DFT results

Compound; Space group; System; Theory; Remark; Result; experimental value
CuAgZnTiS4; I-4; -; hybrid DFT (HSE06); doubtful: it includes the strain energy of another functional's geometry; formation energy -0.82 eV per atom; -
orthorhombic Sr-Au-Zn compound SrAuZn₃; Fmm2; -; DFT (LDA); -; density of states within about 0.4 eV of the Fermi level 0.477 states/eV per atom; -
tetragonal cesium cadmium zirconium oxide Cs₂CdZrO₄; I4̄; -; hybrid DFT (HSE06); -; calculated band gap 4.44 eV; -
cubic scandium silver sulfide Sc₅AgS₈; F4̄3m; -; PET-OMAD-S+D3(BJ) (machine-learned potential); without LO-TO splitting; highest zone-center phonon 397 cm⁻¹; -
monoclinic Mg₃Zn₃S₂Te₄; Cm; -; PET-MAD-S 1.6 (machine-learned potential); -; volume 27.4 Å³ per atom; -
tetragonal ordered Ga₂Si₀.₅Ge₀.₅S; I4̄; -; DFT (PBEsol); doubtful; hole mass (harmonic mean over directions) 0.285 m_e; -
cubic Hf-Mo-Pd compound Hf₂MoPd; Fm3̄m; -; DFT (PBEsol); -; phonon-limited resistivity at 300 K 9.7 μΩ cm; -
rhombohedral YHgNS; R3̄m; -; PET-OMat-S+D3(BJ) (machine-learned potential); -; volume 19.3 Å³ per atom; -
cubic ordered Mg₀.₅Zn₀.₅Ag; Fm3̄m; -; DFT (LDA); -; "density of states within about 0.2 eV of the Fermi level 0.260 states/eV per atom; mean Fermi velocity 13.44 10⁵ m/s"; -
Nb2Ru3Al; Cmmm; -; DFT (r2SCAN); -; formation energy -0.52 eV per atom; -
monoclinic ordered Cd₀.₂Mg₀.₆Zn₀.₂S₀.₂Te₀.₈; Cm; -; hybrid DFT (HSE06); -; "density 4.279 g/cm³; mean distance to the nearest neighbour 2.619 Å; lattice constant a 23.03 Å; lattice constant b 4.430 Å; lattice constant c 6.265 Å; β of the conventional cell 105.6 °"; -
trigonal Ga₆As₅N; P31m; -; PET-OMAD-S (machine-learned potential); -; "longitudinal speed of sound in a polycrystal 4.854 km/s; transverse speed of sound in a polycrystal 2.717 km/s; elastic Debye temperature 330.1 K"; -
tetragonal zirconium tantalum titanium germanide ZrTaTi₂Ge₂; P4mm; -; r2SCAN-L; -; calculated band gap 0.00 eV; -
monoclinic copper cadmium indium sulfide CuCdInS₃; Cm; -; DFT (r2SCAN); -; formation energy -0.70 eV per atom; -
tetragonal ordered W₀.₅Mo₀.₅Rh; P4/mmm; -; hybrid DFT (HSE06); -; formation energy -0.22 eV per atom; -
Li3N; Pm-3m; -; DFT (r2SCAN); -; formation energy -0.44 eV per atom; Li3N (P6/mmm): formation enthalpy -164.4 kJ/mol (298 K)
Pt2Al3; I4/mmm; -; HSEsol; -; calculated band gap 0.00 eV; -
cubic Sc-Ag-Cu-Cd compound ScAgCuCd; F4̄3m; in the ScAgCuIn lattice; DFT (r2SCAN); -; "mean distance to the nearest neighbour 2.843 Å; mean distance from the Cd site to its 8 nearest neighbours 2.843 Å"; -
monoclinic Sr₆S₅Te; C2/m; -; PET-OMAD-S (machine-learned potential); -; lowest optical phonon at the zone centre (negative if imaginary) 78.50 cm⁻¹; -
tetragonal calcium iridium nickel oxide Ca₂IrNiO₆; I4/m; -; SevenNet-0 (machine-learned potential); without LO-TO splitting; highest zone-center phonon 702 cm⁻¹; -
Ca2PdAgP2; P-6m2; on the lattice of Ca2PdCuP2; vdW-DF-cx; -; density of states within about 0.2 eV of the Fermi level 0.204 states/eV per atom; -
Zr3VC2N2; R-3m; -; DFT (PBEsol); "not the ground state; doubtful"; volume 11.4 Å³ per atom; -
rhombohedral Ba-Ag-Cu compound Ba₂AgCu; R3m; under biaxial strain of -3% in the (112̄0) plane; r2SCAN+rVV10+SOC; -; volume 36.4 Å³ per atom; -
monoclinic ordered Cd₀.₆Zn₀.₄Se₀.₆Te₀.₄; Cm; -; hybrid DFT (HSE06); -; calculated band gap 1.34 eV; -
Au2Al; I4/mcm; on the lattice of Au2In; DFT (LDA); doubtful; density of states within about 0.2 eV of the Fermi level 0.292 states/eV per atom; -
FeGaGe; F-43m; -; DFT (r2SCAN); -; volume 14.7 Å³ per atom; -
titanium nitride TiN; -; -; r2SCAN+SOC; -; density of states within about 0.2 eV of the Fermi level 0.409 states/eV per atom; -
hexagonal calcium gold phosphide CaAuP; P6₃/mmc; -; PET-MAD-S 1.6 (machine-learned potential); -; volume 20.9 Å³ per atom; volume 20.47 Å³/atom (diffraction)
TaW2Ti; C2/m; -; HISS; -; volume 16.3 Å³ per atom; -
orthorhombic ordered AlP₀.₂₅As₀.₇₅; Amm2; 4 GPa; WC; -; volume 21.3 Å³ per atom; -
rhombohedral cesium indium chloride CsInCl₂; R3̄m; -; DFT (r2SCAN); -; volume 37.5 Å³ per atom; -
rhombohedral nickel boride NiB₄; R3̄m; -; optB88-vdW; doubtful: it includes the strain energy of another functional's geometry; formation energy 0.00 eV per atom; -